revPBE+D3 gives B2 HfRu (Pm-3m) a formation energy of -0.77 eV/atom. In the lab, it shows a formation enthalpy of -183.6 kJ/mol, or -0.9514 eV/atom (calorimetry).
revTPSS gives In2SrAs2 (P63/mmc) a bulk modulus of 46 GPa.
BEEF-vdW predicts that β-NaFeO2-type GaLiSe2 has a volume of 24.4 Å³/atom. As measured, it has a volume of 22.98 Å³/atom (diffraction).
PBE predicts that inverse spinel Fe2MgO4 (Imma) has a formation energy of -1.70 eV/atom. As measured, Fe2MgO4 (magnesioferrite, Fd-3m) has a formation enthalpy of -1440 kJ/mol (298 K).
PBE+D3 gives full-Heusler FeCo2Ge a lattice constant a of 5.678 Å. Measurements on it find a = 5.738 Å.
r2SCAN0 predicts that CuSe3Br (Pmna) has an elastic constant C33 of 52.7 GPa, an elastic constant C44 of 14.5 GPa and an elastic constant C66 of 8.7 GPa.
revPBE+D3 gives InTe (Fm-3m) (remark: the same as its TO mode, since it is a metal in this method) a LO phonon at Γ of 97.4 cm⁻¹.
PBEsol predicts that InKS2 (C2/c) has a calculated band gap of 2.12 eV.
optB86b-vdW gives L12 Pt3Cr (Pm-3m) a lattice constant a of 3.891 Å. Experiment gives it a = 3.874 Å (quoted Cr-Cr distance along the cube edge).
HSE06+D3 gives Cu2CoSnS4 (I-42m) (remark: D3 may have made this false) a lattice constant a of 5.344 Å and a lattice constant c of 10.703 Å. When it is measured, a = 5.396, c = 10.789 Å (diffraction).
B3LYP gives Cs2Hg6S7 (P42nm) a calculated band gap of 1.56 eV. When it is measured, the band gap is 1.65 eV.
revPBE+D3 predicts that Pb2V3O18Se5 (Pnma) (remark: D3 may have made this false; in its own antiferromagnetic order) has a magnetic moment of 0.00 μB/atom.
PBEsol gives C15 V2Ta an isotropic shear modulus of 36.7 GPa, an isotropic Young's modulus of 104 GPa, an isotropic Poisson's ratio of 0.418, an elastic constant C11 of 274 GPa, an elastic constant C12 of 181 GPa and an elastic constant C13 of 181 GPa. Measurements on it find a shear modulus of 47.8 GPa (10 K, resonant ultrasound spectroscopy) and a Poisson's ratio of 0.375 (300 K, resonant ultrasound spectroscopy). Measurements on V2Ta (alloy, Im-3m) find a Young's modulus of 143.8 GPa (295 K, resonant ultrasound spectroscopy).
LDA gives B4C (Cm) (remark: of the electrons alone, at long wavelengths) a refractive index of 2.65 and a birefringence of 0.0354. When B4C (R-3m) is measured, the refractive index is 3.19 (at 18500 nm).
BLYP predicts that rock-salt LaN (Fm-3m) has a longitudinal speed of sound of 5.55 km/s, a transverse speed of sound of 3.14 km/s and a Debye temperature of 385 K. As measured, it has a Debye temperature of 300 K (calorimetric).
G₀W₀@r2SCAN gives Cd4As2Br3 (Pa-3) (on the r2SCAN+rVV10 structure) a calculated least direct gap of 2.13 eV.
PBEsol gives ZnWO4 (P2/c) a volume of 10.9 Å³/atom. Experiment gives it a volume of 11.03 Å³/atom (diffraction).
rVV10 gives Tl3PS4 (Pnma) a volume of 27.5 Å³/atom. In the lab, Tl3PS4 (Pnma) shows a volume of 26.53 Å³/atom (diffraction).
DD-RSH-CAM with spin-orbit coupling predicts that VAg3O4 (C2/c) (on the r2SCAN structure) has a calculated least direct gap of 3.20 eV.
HSEsol gives CeAl2 (Fd-3m) a formation energy of -0.61 eV/atom. Experiment gives CeAl2 (Fd-3m) a formation enthalpy of -42 kcal/mol, or -0.607 eV/atom (298 K).
MS2 predicts that wurtzite-derived Zn2PN3 has a formation energy of -0.39 eV/atom.
BLYP predicts that Ba4Ru3O10 (Cmce) has a volume of 15.8 Å³/atom.
r2SCAN+D4 gives tiemannite (HgSe) (remark: without LO-TO splitting) a highest zone-center phonon of 119 cm-1. In experiments on it, the highest zone-centre phonon is 133 cm⁻¹ (90 K, Raman scattering).
r2SCAN gives Ti2CS (P63/mmc) a cohesive energy of 6.40 eV per atom.